DFT results

The (10-10) surface of ScInN2 in R-3m (5.6 Å film) was studied in PW91, where its E$_{vac}$ − E$_F$ equals 4.58 eV. Within r²SCAN, the As$_{\mathrm{O}}$ defect (next to 2 Ti) in Ti$_2$TaBa$_3$O$_9$ in P$\bar{3}$m1 (substitution level 1/18) (remark: doubtful: it includes the strain energy of another functional's geometry) is found to have a substitution energy E$_{sub}$ of 7.45 eV. Within PBE, a (110) slab of Pb$_2$SnS$_3$ in I4/mmm (6.0 Å thick layer) is found to have a CBM depth below vacuum of 2.91 eV. Within PET-OMAD-S (machine-learned potential), the neutral V$_{\mathrm{Ru}}$ defect in Al$_4$CuRu in P4/mmm (vs. pure elements, 24 atoms/cell) is found to have a formation enthalpy of 2.35 eV. Within r²SCAN, CsKClI in P4/mmm is found to have a volume of 47.3 Å³/atom. Within LDA, In$_2$AlSc$_3$N$_6$ in C2/m is found to have an enthalpy of mixing ΔH$_{mix}$ from the C2/m end members ScInN$_2$ and ScAlN$_2$ of 41.94 meV/atom. Al$_4$As$_3$P in P$\bar{4}$3m was studied in PET-OMAD-S+D3(BJ) (machine-learned potential), where its v$_L$ (polycrystal) equals 6.026 km s⁻¹, its shear sound speed (polycrystalline) equals 3.266 km s⁻¹ and its θ$_D$ from elastic constants equals 389.4 K. Within HSE06@PBE, a two-dimensional (2D) nanosheet of rhombohedral Bi$_2$Se$_3$ (2-layer slab) is found to have a computed smallest valence-to-conduction band gap at the same k-point of 0.866 eV. In experiments on Bi2Se3 (tetradymite-type layered, R-3m), the optical gap is 0.58 eV (few layers, film, 4 layers, optical absorption). Within r²SCAN, a two-dimensional (2D) nanosheet of HfTe$_2$ in P$\bar{3}$m1 (2-layer slab) is found to have an electronic density of states near the Fermi level (within about 0.2 eV) of 0.209 states/eV per atom. A neutral Co-on-In antisite in Co3InSnS2 in R-3m (28-atom cell, from the pure elements) was studied in PBEsol, where its formation enthalpy equals 2.96 eV. Within PBE+D3, Al$_4$GaIn$_3$P$_6$As$_2$ in Pm (remark: doubtful) is found to have an electron effective mass m* of 0.14 m_0. Within LDA, VTa$_2$CN$_2$ in Amm2 is found to have an electronic density of states near the Fermi level (within about 0.2 eV) of 0.203 states/eV per atom.